DFT results

Calculations on the (100) surface of CrAsTe in Pca21 (6.3 Å film) with PET-OMat-S (machine-learned potential) yield a surface energy per unit area of 0.55 J/m².

Calculations on Cl substituting for Te (site 4 of 4) in Ge4Sb2Te7 in R-3m (1 in 28) with r²SCAN+rVV10 yield a theoretical largest energy gap near the Fermi level of 0.358 eV and a theoretical HOMO-LUMO gap of 0.000 eV.

With TM, we obtain for a W substitutional on Ta (WTa) in Si2 Ta1 Zr3 in Fmm2, no. 42 (1-in-6 replacement) a DOS near EF (about ±0.4 eV) of 0.479 states/eV per atom.

Calculations on the (11-20) surface of BaAuO2 in P63/mmc (10.5 Å film) with GGA-PBEsol (remark: doubtful: a missing or small moment may come from starting with too little spin, or none) yield a DOS near EF (about ±0.2 eV) of 1.553 states/eV per atom.

Calculations on the (100) Ir8 V1 surface in I4/mmm, no. 139 (slab thickness = 8.1 Å) with HSE06 yield a theoretical bandgap of 0.00 eV.

Calculations on the (11-20) F6 K1 Mn1 V1 surface in P312, no. 149 (slab thickness = 10.9 Å) with WC (remark: doubtful: it includes the strain energy of another functional's geometry) yield a surface energy per unit area of 0.53 J/m².

Calculations on the (10-10) In3 Ni1 Rh2 Y3 surface in P-62m, no. 189 (slab thickness = 6.4 Å) with GGA-PBEsol yield an electron work function of 3.32 eV.

With r²SCAN, we obtain for the (110) Cu1 Ni8 surface in I4/mmm, no. 139 (slab thickness = 15.6 Å) a mean nearest-neighbour distance of 2.427 Å, a film thickness (nucleus to nucleus) of 13.88 Å and a closest atom–atom distance of 2.403 Å.

With optB86b-vdW, we obtain for a Sn substitutional on S (SnS) in O3 S1 in P2_1/c, no. 14 (1-in-8 replacement) a net μ_spin per cell of 2 μ_B and a largest atomic spin magnetic moment of 0.728 μ_B.

With LAK, we obtain for Be1 Cd3 Se4 in P-43m, no. 215 a mean atomic volume of 26.7 A^3/atom.

Calculations on a neutral vacancy on the Zn sublattice (VZn) in Cd1 Rb2 S4 Zn2 in C2/m, no. 12 (36-atom supercell, referenced to the pure elements) with MACE-MPA-0 (machine-learned potential) yield a ΔEf of 2.18 eV.

With r²SCAN, we obtain for the (110) surface of Hf5MnFe4 in P4/mmm (6.6 Å film) a total magnetic moment per atom of 0.67 Bohr magnetons per atom.

When bulk TlS (I4/mcm) is measured, the band gap is 0.9 eV. With LDA, we obtain for the (100) tetragonal TlS surface in I4/mcm, no. 140 (slab thickness = 7.7 Å) a theoretical bandgap of 1.33 eV.

With rVV10, we obtain for a sheet of Pt4S3Se5 in Pm (1 layer) an E_f of -0.27 eV atom⁻¹.

Calculations on InAl3As3Sb in R3m with PET-OMAD-S (machine-learned potential) yield a Voigt–Reuss–Hill shear modulus of 28.78 GPa, a Hill Young's modulus EH of 74.10 GPa, a C11 of 100.4 GPa, a C12 of 38.35 GPa, a C13 of 32.97 GPa and a C33 of 113.7 GPa.

With HSE06, we obtain for Ir1 Rh8 in I4/mmm, no. 139 (remark: doubtful: it includes the strain energy of another functional's geometry) an E_f of -0.01 eV atom⁻¹.

With r²SCAN+D3(BJ), we obtain for the (100) Ba1 Cl1 O2 Sb1 surface in Cmcm, no. 63 (slab thickness = 5.8 Å) an EA of 3.40 eV.

With GGA-PBEsol, we obtain for the (110) Hf2 Rh3 Ti1 surface in P4/mmm, no. 123 (slab thickness = 8.7 Å) a theoretical bandgap of 0.00 eV.

Calculations on a Sb substitutional on Ti (SbTi) in tetragonal PbTiO3 (1-in-8 replacement) with r²SCAN (remark: doubtful) yield a theoretical largest energy gap near the Fermi level of 2.350 eV.

Measurements on Ba3 Cr1 N3 (P63/m) find a = 8.201, c = 5.497 Å (single crystal, single-crystal X-ray diffraction). Calculations on Ba3 Cr1 N3 in P6_3/m, no. 176 with r²SCAN yield a unit cell dimension a of 8.342 Å, a cell length c of 5.443 Å, a volumetric mass density of 5.123 g/cm3, a mean nearest-neighbour distance of 2.180 Å and a closest atom–atom distance of 1.711 Å.

With GGA-PBEsol, we obtain for an As substitutional on Si (AsSi) (next to 8 Mo and 2 P) in Mo10 P1 Si5 in I422, no. 97 (1-in-15 replacement) a ΔE_sub of 1.55 eV.

Calculations on a (110) surface slab of Fe3 Ni2 Pt1 (~7 Å thick, indexed on the ordered crystal's axes, outermost Fe replaced by W) with HSE06 yield a total magnetic moment per atom of 0.56 Bohr magnetons per atom.

With r²SCAN, we obtain for the (111) AuCu3-type YbIn3 surface (slab thickness = 10.5 Å) (remark: doubtful) a mean nearest-neighbour distance of 3.217 Å and a closest atom–atom distance of 3.189 Å.

With GGA-PBEsol, we obtain for a neutral Se-on-Ag antisite (SeAg) in Ag1 Cr1 Se3 Sr1 in P2_1/m, no. 11 (24 atoms/cell) (remark: doubtful: the moment doesn't fit the electron count, so bands are partly filled on this k-mesh) a net μ_spin per cell of 12.15 μ_B and a largest atomic spin magnetic moment of 2.946 μ_B.

With PET-OMat-S (machine-learned potential), we obtain for the (010) ordered Hg0.6Zn0.4Te surface in Imm2, no. 44 (slab thickness = 11.2 Å) a surface energy per unit area of 0.11 J/m².

Calculations on Ba2 Ir1 Ni1 Zn6 in R-3m, no. 166 with MACE-MPA-0 (machine-learned potential) yield a C44 of 37.91 GPa, a ν (Hill average) of 0.309, a polycrystalline longitudinal sound velocity of 3.441 km s⁻¹, a speed of sound (shear waves, polycrystal) of 1.810 km s⁻¹ and a Debye temperature ΘD from the average sound velocity of 213.7 K.

With GGA-PBEsol, we obtain for As2 P1 Sb3 Sc6 in C2/m, no. 12 a mean atomic volume of 21.7 A^3/atom.

Calculations on a neutral vacancy on the Mo sublattice (VMo) in B2 Mo1 Sc1 in Amm2, no. 38 (28 atoms/cell) with vdW-DF3-opt1 yield a DOS near EF (about ±0.4 eV) of 0.518 states/eV per atom.

With HSE06, we obtain for an In substitutional on Mg (InMg) (site 2 of 2) in Mg2 O8 Sn5 Zn1 in Pmm2, no. 25 (1-in-4 replacement) a theoretical largest energy gap near the Fermi level of 1.309 eV and a theoretical HOMO-LUMO gap of 0.000 eV.

With HSE06, we obtain for a Co substitutional on Fe (CoFe) in Fe4 Ga1 Sc1 in F-43m, no. 216 (1-in-16 replacement) a DOS near EF (about ±0.4 eV) of 0.396 states/eV per atom, a spin polarization around the Fermi energy of -25.18 %, a net μ_spin per cell of 41.76 μ_B and a largest atomic spin magnetic moment of 3.057 μ_B.

Calculations on a Co substitutional on Ca (CoCa) in pyrochlore Ca2Ta2O7 (1-in-8 replacement) with GGA-PBEsol yield a unit cell dimension a of 10.38 Å, an average distance from the dopant site to its 2 nearest neighbors of 1.885 Å and a volume change per atom of -0.723 %.

With GGA-PBEsol, we obtain for Sc2In2GaN5 in R3m a unit cell dimension a of 3.202 Å and a cell length c of 38.50 Å.